Formula & Space group & Case & Functional & Result & measured \\
\hline
C & R-3m & -2.4% biaxial strain in the (0001) plane & GFN1-xTB (tight binding) & volume 8.2 Å³/atom & unstrained C (Fd-3m): volume = 5.67 Å³/atom (303 K, diffraction) \\
fcc Cu & - & (001) in-plane biaxial strain of +0.75% & r2SCAN & volume 11.5 Å³/atom & unstrained Cu (Fm-3m): volume = 11.81 Å³/atom (diffraction) \\
LiPN2 & I-42d & +2% uniaxial strain along [100] & PBEsol & longitudinal speed of sound in a polycrystal 9.472 km/s; transverse speed of sound in a polycrystal 5.776 km/s; elastic Debye temperature 900.2 K & - \\
NbVCN & Pmm2 & - & MACE-MPA-0 (machine-learned potential) & lowest optical phonon at the zone centre (negative if imaginary) 134.5 cm⁻¹ & - \\